PBE0@PBE gives HfGeZr2Se8 in P-42m, #111 a calculated minimum direct band gap of 2.066 eV.
GW (G0W0 from PBE) predicts that Sn2Ni2ZrHf in R3m, #160 (-1% [0001] uniaxial strain) has a calculated minimum direct band gap of 1.127 eV.
HSE06 hybrid DFT predicts that 3C-GaP has a calculated minimum direct band gap of 2.532 eV. When it is measured, the smallest direct gap is 2.8 eV.
HSEsol predicts that InN in F-43m, #216 (-2% biaxial strain parallel to (001)) has a calculated minimum direct band gap of 0.469 eV. Experimentally, unstrained InN (zincblende, F-43m) has a band gap of 0.61 eV (direct).
PBE0@PBE gives stishovite (SiO2) in P4_2/mnm, #136 (uniaxial ε_[110] = +4.5%, ε⊥ = 0) a calculated minimum direct band gap of 7.591 eV. Measurements on unstrained SiO2 (P42/mnm) find an optical gap of 8.75 eV (single crystal, 290 K, optical absorption threshold).
GFN1-xTB (tight binding) predicts that ordered Mo0.5W0.5S2 in P-6m2, #187 (biaxially strained by +2% in the (0001) plane, cell otherwise fixed) (remark: doubtful: it relaxed to a cell whose proportions differ from the given one's by over 8%) has a calculated minimum direct band gap of 0.893 eV. As measured, unstrained Mo0.5W0.5S2 (alloy, P63/mmc) has a smallest direct gap of 1.85 eV (photoluminescence).
GW (G0W0 from PBEsol) predicts that AlBN2 in P-6m2, #187 (at p = 4 GPa) has a calculated minimum direct band gap of 3.415 eV.
GW (G0W0 from PBE) predicts that cubic perovskite ZrCaO3 has a calculated minimum direct band gap of 5.329 eV.